Simulation summary

GeTe (space group P63/mmc) | optB88-vdW | volume 28 Å³/atom; vs measured: GeTe (Fm-3m): volume 26.81 Å³/atom (diffraction)
N7Sc5Y2 (space group R-3m), (0001) plane strained biaxially by +3% | DFT-LDA | volume 12 Å³/atom
Se4TiZr (space group R-3m), at p = 10 GPa | r2SCAN meta-GGA | volume 19 Å³/atom; vs measured: Se4TiZr (P2/m) at ambient pressure: volume 23.13 Å³/atom (diffraction)
orthorhombic tridymite (O2Si) (space group C2221) | Vashishta (force field) | volume 14 Å³/atom; vs measured: volume 15.08 Å³/atom (diffraction)